Computed values

compound	space group	system	method	result	observed
AlFe$_4$U	F-43m	-	MACE-MPA-0 (machine-learned potential)	lowest optical phonon at the zone centre (negative if imaginary) 39.91 cm⁻¹	-
GeZrO3	R3m	-	DFT (r2SCAN)	elastic Debye temperature 408.3 K	-
ordered Mg$_{0.5}$Cd$_{0.5}$S$_{0.5}$Se$_{0.5}$	R3m	+1.5% uniaxial strain along [0001], other dimensions held	hybrid DFT (HSE06)	computed band gap 2.12 eV	-
tetragonal YNbO4	I41/a	at 2 GPa	hybrid DFT (HSE06)	computed smallest direct gap 5.758 eV	YNbO4 (C2/c) at ambient pressure: optical gap = 4.4 eV (luminescence excitation spectrum)
Sn$_3$CdO$_4$	I4mm	at 4 GPa	OFR2	computed smallest direct gap 1.128 eV	-
NaKSe	P4/nmm	-	MACE-MPA-0 (machine-learned potential)	bulk modulus 20 GPa	-
iron palladium	Pmma	-	DFT-LDA	net moment 1.56 μB per atom	FePd (alloy, Fm-3m): saturation moment per atom = 1.685 μB (magnetic induction)
Hg2PbMgTe4	I-42m, No. 121	lattice parameters set to MgCdHg2Te4 values	DFT (PBEsol)	mean distance to the nearest neighbour 2.760 Å; mean distance from the Pb site to its 4 nearest neighbours 3.024 Å	-
LuInTe3	Cmc21	-	BLYP+D3(BJ)	mean electron mass 0.30 electron masses	-
ordered AlSb$_{0.5}$P$_{0.5}$	I-42d	-	TPSS	onset of strong absorption (10 per μm) 2.430 eV; reflectance at 589 nm 32.79 %; refractive index at 589 nm 3.661; extinction coefficient at 589 nm 0.254; refractive index at 193 nm 1.114; extinction coefficient at 193 nm 2.528	-
NiSeS	P2$_1$3	-	BEEF-vdW	computed band gap 0.00 eV	-
ordered In$_{0.6}$Al$_{0.4}$P$_{0.6}$As$_{0.4}$	R3m	-1.2% biaxial strain in the (0001) plane	GFN1-xTB (tight binding)	energy relative to the unstrained cell 2.542 meV/atom; mean in-plane stress, positive in tension -1.373 GPa	-
AgCuPd$_6$Ca$_8$	Fmm2	-3% biaxial strain in the (100) plane	DFT (PBEsol)	volume 22.5 Å³ per atom	-
SrHOF	P63mc	+4.5% shear strain between [1-100] and [11-20]	hybrid DFT (HSE06)	computed smallest direct gap 6.600 eV; energy relative to the unstrained cell 1.841 meV/atom; shear stress 0.951 GPa	-
Pt2Pd3	I4/mmm	-	EAM (force field)	volume 14.7 Å³ per atom	-
PbRuLa	P4/nmm	-	DFT (r2SCAN)	energy of formation -0.40 eV per atom	-